At the GGA-PBEsol level, Ni3Au2 (space group R-3m) shows a formation energy of 0.19 eV/atom. At the GGA-PBE level, NaLaGa8 (space group C2/m) shows a lattice constant a of 11.60 Å, a lattice constant b of 4.429 Å, a lattice constant c of 8.840 Å, a density of 5.653 g/cm³, a mean distance to the nearest neighbour of 2.713 Å and a β of the conventional cell of 111.4 °. According to HSE06@PBE, a 2D form of antimony selenide (Sb2Se3) has an electron affinity of 4.64 eV. According to SevenNet-l3i5 (machine-learned potential), Si replacing C in LaB5C (space group P4mm) (1 in 4) has a substitution energy of 0.78 eV. At the LDA level, a 2D form of Bi2Sb2SeTe5 (space group Cm) (2 layers) (remark: doubtful) shows an electron affinity of 4.66 eV. At the GGA-PBEsol level, the Sc2AlN3(001) surface (space group Immm) (13.7 Å film) shows a mean distance to the nearest neighbour of 2.093 Å, a distance between the film's outermost nuclei of 12.00 Å and a shortest distance between two atoms of 1.969 Å. According to HSE, CdZnSeTe (space group Pmm2) has a calculated widest gap near the Fermi level of 1.413 eV and a calculated gap between filled and empty levels of 1.413 eV. According to GFN1-xTB (tight binding), PtSSe (space group P2/m) has a density of states within about 0.4 eV of the Fermi level of 0.325 states/eV per atom. Measurements on SnO (P4/nmm) find an ionisation energy of 4.65 eV (film, p-type, measured in air, photoelectron spectroscopy in air). According to optB86b-vdW, a sheet of alpha-SnO (space group P4/nmm) (1 layer) has an ionization energy of 5.58 eV. At the GGA-PBE level, the Pt2Ga3(0001) surface (space group P-3m1) (10.4 Å film) (remark: doubtful) shows a density of states within about 0.2 eV of the Fermi level of 0.189 states/eV per atom. As measured, SnSe (Pnma) has a work function of 3.9 eV. At the GGA-PBE level, the (110) surface of rock-salt SnSe (space group Fm-3m) (6.3 Å film) shows a work function of 4.05 eV. Measurements on ZnSiO3 (C2/c) find a volume of 11.05 Å³/atom (diffraction). At the MACE-MPA-0 (machine-learned potential) level, ZnSiO3 (space group C2/m) shows a volume of 9.9 Å³/atom.